Computed values

compound; symmetry; case; experiment; theory; remark; result
cubic zinc hexafluorotitanate; Fm-3m; neutral titanium self-interstitial (Ti_i), 32 atoms/cell; -; DFT (LDA); -; "calculated width of the largest electronic gap close to EF 4.183 eV; calculated ε(lowest unoccupied) − ε(highest occupied) 0.000 eV"
LiLuPdGe; F-43m; Ca substituting for Lu, 1 in 8; -; DFT-HSE06; -; substitution energy E_sub 0.74 eV
rhombohedral cadmium chloride; R-3m; 2D slab, thickness of 3 layers; -; DFT (LDA); doubtful; hole effective mass mh* harmonically averaged over directions 1.042 m0
trigonal Pt3VTe8; P-3m1; bismuth replacing platinum (Bi_Pt) (site 2 of 2), 1 in every 9 substituted; -; SCAN+rVV10; -; "electronic DOS in a window of about ±0.4 eV centered on the Fermi energy 0.491 states/eV per atom; DOS spin polarization near EF 36.16 %; net spin magnetisation per cell 5.174 μ_B; maximum site-projected spin moment 2.186 μ_B"
tetragonal BiOCl; P4/nmm; -; a = 3.887, c = 7.354 Å (single crystal, single-crystal X-ray diffraction), density = 7.72 g/cm³ (tetragonal, 298 K); r²SCAN+D3(BJ); -; "cell length a 3.891 Å; unit-cell parameter c 7.369 Å; D_calc 7.754 g/cc; mean nearest-neighbour distance 2.563 Å; mean interlayer d-spacing 7.369 Å"
orthorhombic RuCuLaGe2; F222; -; -; r²SCAN+rVV10; -; electronic DOS in a window of about ±0.4 eV centered on the Fermi energy 0.720 states/eV per atom
monoclinic HfSc5N6; C2/m; -; -; HSE03; -; calculated Eg 0.00 eV
PtNi3; R-3m; (11-20) surface, 5.2 Å film; -; DFT-PBEsol; -; total magnetic moment per atom 0.62 μB per atom